{"formula": "open-framework Si (Si24)", "sg": "Cmcm", "xc": "r2SCAN", "volume [Å³/atom]": 22, "experiment": "Si (Fd-3m): volume = 20.02 Å³/atom (298 K, diffraction)"}
{"formula": "Nb5Sn6S16", "sg": "Cm, No. 8", "xc": "a learned potential, on slabs that it relaxed and DFT didn't", "mean surface energy γ of the equilibrium morphology (slabs relaxed by ML force field, not by DFT) [J m⁻²]": 0.55, "surface area share of the dominant form in the equilibrium morphology (slabs relaxed by ML potential, not DFT) [%]": 45, "flatness of the Wulff construction from slabs optimized with a machine-learned interatomic potential and not with DFT": 2.32, "elongation of the equilibrium crystal shape from slabs relaxed with a machine-learned potential rather than DFT": 1.1, "Wulff particle sphericity Ψ (surface slabs relaxed by a machine-learning force field, not DFT)": 0.82}
{"formula": "TiSi39C40", "sg": "Pm, No. 6", "xc": "r2SCAN", "net magnetic moment μ [μB per atom]": 0.0}
{"formula": "Cu3S2", "sg": "P-421m, No. 113", "xc": "r2SCAN", "remark": "the magnetic order is undecided", "net magnetic moment μ [μB per atom]": 0.1}
{"formula": "InLa2O2", "sg": "I4/mmm, No. 139", "xc": "r2SCAN", "elongation of the equilibrium morphology": 1, "flatness of the equilibrium crystal habit": 1.22, "weighted surface energy of the Wulff shape [J m⁻²]": 0.70, "5 nm particle formation energy [eV atom⁻¹]": -2.520}
{"formula": "ScGeAsO6", "sg": "P312, No. 149", "xc": "r2SCAN+rVV10", "electron band mass [m_e]": 1.10}
{"formula": "Ru2WTa4Mg4Na", "sg": "P4/mmm, No. 123", "xc": "r2SCAN", "ΔEf [eV atom⁻¹]": -0.2}
{"formula": "SiOS", "sg": "C2, No. 5", "case": "(001)-oriented surface", "xc": "r2SCAN", "specific surface energy [J m⁻²]": 0.0}
{"formula": "Y12PdBi6Se5", "sg": "C2/m", "xc": "r2SCAN", "rigidity modulus [GPa]": 37, "E-modulus [GPa]": 93}
{"formula": "Ta7Y3O22", "sg": "P321, No. 150", "xc": "HSE06", "remark": "without LO-TO splitting", "highest phonon wavenumber at q = 0 (without LO–TO splitting) [cm^-1]": 912}
{"formula": "MoCs3O5", "sg": "Ibam, No. 72", "xc": "r2SCAN+U", "remark": "the magnetic order is undecided", "maximum local magnetic moment [μB]": 0.93, "volume magnetization μ0M [T]": 0.06}
{"formula": "CsZr3InSb4", "sg": "P6/mmm", "xc": "r2SCAN+rVV10", "ΔEf [eV atom⁻¹]": -0.5}